Q: What does rev-vdW-DF2 give for Rh2TiSn intermetallic in I4/mmm, #139?
A: The lattice constant a is 4.117 Å and the lattice constant c is 7.345 Å.

Q: What does r2SCANh give for khatyrkite (copper dialuminide)?
A: The elastic constant C33 is 221 GPa, the elastic constant C44 is 15.7 GPa and the elastic constant C66 is 56.6 GPa.

Q: What does DFT-HSE06 give for beryllium telluride in F-43m, #216?
A: The volume is 22.4 Å³ per atom.

Task: estimate the HSE06+D3 result for cubic Laves phase Rh2Y.
Answer: energy of formation -0.89 eV per atom
As measured, Rh2Y (Fd-3m) has a formation enthalpy of -196 kJ/mol (by direct-synthesis calorimetry).

Q: What does DFT (LDA) give for AlCTa2 MAX phase in P6_3/mmc, #194?
A: The volume is 13.8 Å³ per atom.

Q: What does revPBE+D3 give for chromium gallium carbide in P6_3/mmc, #194 (remark: in its own antiferromagnetic order)?
A: The net moment is 0.00 μB per atom.

Q: What does DFT-HSE06 give for CaO5SiSn in C2/c, #15?
A: The lattice constant a is 6.722 Å, the lattice constant b is 8.884 Å, the lattice constant c is 7.195 Å and the cell angle β is 113.70 degrees.
As measured, it has a = 6.668 Å (X-ray diffraction, on the paper's own axes).

Q: What does PBE+D3 give for rhombohedral antimony tritelluride?
A: The longitudinal speed of sound is 3.33 km/s, the transverse speed of sound is 1.96 km/s and the Debye temperature is 196 K.
Experimentally, it has a longitudinal speed of sound of 2.95 km/s (polycrystal, 300 K, resonant ultrasound), a transverse speed of sound of 1.75 km/s (polycrystal, 300 K, resonant ultrasound) and a Debye temperature of 162 K.

Task: estimate the revPBE+D3 result for cubic disodium molybdate.
Answer: theoretical band gap 4.40 eV
When it is measured, the optical gap is 4.57 eV (absorption edge from [F(R)hv]^2 plot, UV-Vis diffuse reflectance).

Task: estimate the LAK result for inverse spinel magnesium thioindate in Imma, #74.
Answer: energy of formation -1.10 eV per atom

Q: What does DFT-PBEsol give for beryl (Be3Al2Si6O18) (remark: of the electrons alone, at long wavelengths)?
A: The refractive index is 1.60 and the birefringence is 0.00195.
In the lab, it shows a refractive index of 1.58 (beryl, single crystal, at 589 nm) and a size of the birefringence of 0.006 (beryl, single crystal, at 589 nm).

Q: What does RPBE give for Cs2AgVS4 in Fddd?
A: The lattice constant a is 5.984 Å, the lattice constant b is 14.902 Å and the lattice constant c is 25.939 Å.
Experimentally, it has a = 5.846, b = 13.943, c = 24.241 Å (on the paper's own axes).

Q: What does LAK give for delafossite silver indium oxide?
A: The lattice constant a is 3.332 Å and the lattice constant c is 19.183 Å.
In the lab, it shows a = 3.276, c = 18.875 Å (3-layer polytype, powder X-ray diffraction).

Task: estimate the DFT-r2SCAN result for manganese thiophosphate in C2/m, #12.
Answer: lattice constant a 6.063 Å, lattice constant b 10.505 Å, lattice constant c 7.035 Å and cell angle β 106.45 degrees
Experimentally, it has a = 6.077, b = 10.524, c = 6.796 Å (on the paper's own axes).

Task: estimate the BLYP result for CePO4 in P21/c.
Answer: spin moment of Ce 0.95 μB

Task: estimate the DFT-PBEsol result for TiAu2 intermetallic in I4/mmm, #139.
Answer: spin moment of Ti 0.36 μB

Q: What does BLYP give for PtSe2 in P-3m1 (remark: it relaxed far from the starting structure; the highest polar mode's)?
A: The TO phonon at Γ is 210 cm⁻¹.

Q: What does SCAN give for tetragonal BiOBr in P4/nmm?
A: The theoretical band gap is 2.51 eV.
In experiments on it, the band gap is 2.65 eV (powder, diffuse-reflectance absorption edge).

Task: estimate the r2SCAN+rVV10 result for BFe2O12P3 in P6_3/m, #176.
Answer: cohesive energy 5.65 eV per atom

Q: What does vdW-DF2 give for chromium boride (Cr5B3) in I4/mcm, #140?
A: The volume is 9.6 Å³ per atom.
As measured, it has a volume of 9.91 Å³/atom (diffraction).

Q: What does B3LYP give for Na2Ti3O7 in P21/m (on the r2SCAN structure)?
A: The theoretical band gap is 5.06 eV.
Experimentally, it has an optical gap of 3.7 eV (pristine, undoped, UV-vis diffuse reflectance).

Q: What does HSE06+D3 give for K2FeGe3Se8 in P21 (remark: D3 may have made this false)?
A: The volume is 27.2 Å³ per atom.
When it is measured, the volume is 28.22 Å³/atom (153 K, diffraction).

Task: estimate the BEEF-vdW, with its ensemble's spread result for indium monoiodide in Cmcm, #63.
Answer: energy of formation -0.56 eV per atom
Experiment gives InI (Cmcm) a formation enthalpy of -116.3 kJ/mol (298 K).

Task: estimate the DFT-r2SCAN result for AsNb2Rb3Se11 in Cc, #9.
Answer: energy of formation -0.88 eV per atom